formula & symmetry & functional & energy of formation [eV/atom] & experiment \\
\hline
Tl2Cu2SnS4 & Ibam & rev-vdW-DF2 & -0.35 & - \\
caesium tetrachloromercurate & No. 62 & GGA-PBE & -1.48 & - \\
antifluorite rubidium(I) oxide & No. 225 & GGA-PBE & -0.89 & formation enthalpy -1.14 eV/atom (antifluorite, 298 K) \\
C15 LuFe₂ & No. 227 & BLYP & -0.19 & - \\
α-beryllium dichloride & No. 72 & r²SCAN-L & -1.57 & formation enthalpy -494 kJ/mol, or -1.71 eV/atom (SiS2 type) \\
L10 PtHg & - & vdW-DF-cx & -0.02 & - \\
AsSeI & P21/c & rev-vdW-DF2 & -0.17 & - \\
Ba5In4Te4S7 & Imm2 & rev-vdW-DF2 & -1.37 & - \\
Na3As-type trisodium antimonide & - & r²SCAN & -0.58 & formation enthalpy -219.5 kJ/mol (298 K) \\
Sr₂SnS₃F₂ & No. 62 & PBE0 & -2.32 & - \\
half-Heusler titanium nickel stannide & - & r²SCAN, corrected for spin-orbit coupling & -0.58 & - \\
monoclinic tungsten(IV) oxide & No. 14 & BEEF-vdW, with its ensemble's spread & -1.87 & formation enthalpy -570 kJ/mol (298 K) \\
rock-salt AgF & Fm-3m & r²SCAN & -1.12 & formation enthalpy -204.6 kJ/mol (298 K) \\
LaV₂Al₂₀ & No. 227 & r²SCAN & -0.22 & - \\
sphalerite zinc telluride & - & GGA-PBE & -0.47 & formation enthalpy -28.1 kcal/mol, or -0.609 eV/atom (298 K) \\
barium manganese arsenide & No. 139 & revPBE & -0.68 & - \\
caesium silver indium chloride double perovskite & No. 225 & vdW-DF2 & -1.65 & - \\
Fe2As & P4/nmm & r²SCAN+rVV10 & -0.04 & - \\
Nd₃Ni₁₃B₂ & No. 191 & B3LYP & -0.40 & - \\
CdSb-type zinc monoantimonide & - & r²SCAN+rVV10 & -0.06 & formation enthalpy -15 kJ/mol (298 K, thermochemical tables) \\
LiBa₄Ga₅Se₁₂ & No. 114 & r²SCAN+rVV10 & -1.44 & - \\
Na₃MoO₄Cl & No. 129 & PBE+D3 & -2.08 & - \\
K₂CuNbS₄ & No. 70 & LDA & -1.08 & - \\
La₃CuGeSe₇ & No. 173 & HSE06+D3 & -1.67 & - \\